Computed values

Crystal	Symmetry	Theory	Volume [Å³/atom]	experiment
Ti3Cu2ZnGa6	I4/mmm	r²SCAN+rVV10	14.5	-
YMg₂Pd₃	Cmmm, #65	r2SCAN	17.8	-
ordered In₀.₂Al₀.₈N	P2₁, #4	HSE06	11.2	-
RaCd₂₆S₂₇	Fm3̄m, #225	r²SCANh	20.7	-
BaIr5Al5	P4/nmm	r²SCAN+rVV10	16.5	-
TiV₂WO₁₀	P2₁, #4	r²SCAN+U	15.4	-
Y2Ru3Ge5	P4/mnc	r2SCAN	17.3	-
lithium bismuthate	Pnna, #52	r2SCAN	12.2	-
NaGaSe2	Fdd2	r²SCAN+rVV10	24.9	-
NaCuSe	Pnma, #62	r2SCAN	24.8	NaCuSe (P4/nmm): volume = 19.11 Å³/atom (diffraction)
LiAlSiTe₂Se₂	C2, #5	r²SCAN+rVV10	27.8	-
1T-ZrTe2	P-3m1	r²SCAN+rVV10	30.9	-
Ti₂Ru₂PtTe	I4̄m2, #119	r2SCAN	18.6	-
CaAg₂TiO₄	C2/c, #15	HSE06	14.1	-
Ca₃Ga₃Ge₂TaO₁₄	P321, #150	HSE06	12.8	-
Sc₆Ni₁₅Si₇	R3̄m, #166	r2SCAN	13.2	-